Comparing methods with experiment: band gap

Eu2IrGa3 (P63/mmc): calculated: r2SCAN 0.00 eV | measured: 0 eV (metallic, no gap)
CuSbS2 (Pnma): calculated: PBE 0.64 eV; LDA 0.56 eV; PBEsol 0.62 eV | measured: 1.5 eV (optical gap, surface oxidised to antimony oxide, optical measurements); 1.4 eV (optical gap, taken as an indirect edge, at an unstated temperature, by diffuse reflectance, on a powder)
BiPO4 (P21/m): calculated: HSE06 5.29 eV; GW (G₀W₀@r2SCAN) 6.23 eV; r2SCAN 4.54 eV | measured: 4.2 eV (optical gap, from a Tauc plot for an indirect gap, at an unstated temperature, by diffuse reflectance, on a powder); 4.54 eV (powder, diffuse reflectance)
Li3SrMnN3 (R-3): calculated: r2SCAN 1.39 eV; PBE 0.88 eV; HSE06 2.67 eV | measured: 1.11 eV (powder, diffuse reflectance)
USb2 (P4/nmm): calculated: PBEsol 0.00 eV; HSE06 0.00 eV; LDA 0.00 eV | measured: 0 eV (a metal, no gap)
KSnAs (P63mc): calculated: GW (G₀W₀@PBEsol) 0.50 eV; PBEsol 0.39 eV; HSE06 0.91 eV | measured: 0.65 eV (optical gap, from a Tauc plot for an indirect gap, at an unstated temperature, by diffuse reflectance)
Ba4Sb2SiSe11 (Cmc21): calculated: HSE06 1.72 eV; r2SCAN+rVV10 1.22 eV | measured: 1.43 eV (orthorhombic)
C26H16 (P-1): calculated: SCC-DFTB+LJ (tight binding) 0.89 eV; r2SCANh 0.51 eV; HSE06+D3(BJ) 0.47 eV | measured: 1.4 eV (optical gap, lowest singlet exciton)
BaH2TeO2F4 (Pmn21): calculated: r2SCAN+D3(BJ)-ATM 5.44 eV; r2SCAN 5.45 eV; PBEsol 4.69 eV | measured: 5.9 eV (optical gap)
U2Pt2In (P4/mbm): calculated: r2SCAN 0.00 eV | measured: 0 eV (U3Si2 type, a metal, no gap)
YP (Fm-3m): calculated: HSE06 0.00 eV; PBEsol 0.00 eV; LDA 0.00 eV | measured: 1.0 eV
Mn2CoGa (F-43m): calculated: HSE06 0.00 eV; mBEEF 0.00 eV; r2SCAN 0.00 eV | measured: 0 eV (metallic, no gap)